Zn<sub>6</sub>S<sub>5</sub>Te(100) surface [#5], 11.6 Å film by vdW-DF3-opt2 → EA 4.1 eV
β-MoSi<sub>2</sub> [#180], gold at the silicon position (AuSi), 1 in 18 by DFT-HSE06 (remark: doubtful: it includes the strain energy of another functional's geometry) → substitution energy 2.3 eV
NbPd<sub>2</sub> [#71], indium at the niobium position (InNb), 1 in 9 by DFT-r2SCAN → N(E) within ~0.4 eV of E<sub>F</sub> 0.632 states/eV per atom
Hf3Zr2S6Te4 [P1], neutral Te-on-S antisite (site 6 of 6), 30-atom cell by HSE06+D3(BJ) → N(E) within ~0.4 eV of E<sub>F</sub> 0.138 states/eV per atom
Cs<sub>2</sub>ZnF<sub>5</sub> [#123], neutral fluorine vacancy (VF) (5-fold site), 32-atom cell by WC → N(E) within ~0.4 eV of E<sub>F</sub> 0.528 states/eV per atom
4H hexagonal Ag(11-20) surface, 4.3 Å film by DFT-HSE06 → calculated band gap 0.0 eV [observed: bulk Ag (Fm-3m): band gap 0 eV (a metal, no gap)]
PuSb [Fm-3m] by WC → N(E) within ~0.2 eV of E<sub>F</sub> 4.248 states/eV per atom, avg. Fermi velocity v<sub>F</sub> 0.663 10⁵ m/s, spin polarization ratio near the Fermi energy 97.07 %, largest local spin magnetic moment μ<sub>spin</sub> 4.868 Bohr magnetons [observed: ordered moment 0.75 μB (for Pu, at a low temperature, by neutron diffraction, on a single crystal)]
TiPtPd [#62], neutral palladium vacancy (VPd), 24-atom cell, from the pure elements by DFT-r2SCAN → E<sub>f</sub> 1.6 eV